Computed values

revPBE+D3 run on perovskite KCuF3 (#140) finished: highest Γ-point phonon frequency including LO-TO splitting = 468 cm⁻¹
r²SCANh run on marcasite-type FeSe2 finished: spin magnetic moment of Fe = 0.00 μ_B
GGA-PBEsol run on Cd1 Cs1 In1 Te3 (#15) finished: calculated E_g (direct) = 1.27 eV; vs observed: band gap = 1.78 eV (direct)
vdW-DF-cx run on Cr1 Na1 O6 Si2 (#15) finished: K_0 = 122 GPa; vs observed: bulk modulus = 134 GPa (with a fitted pressure derivative of 2.0, by high-pressure x-ray diffraction, on a single crystal)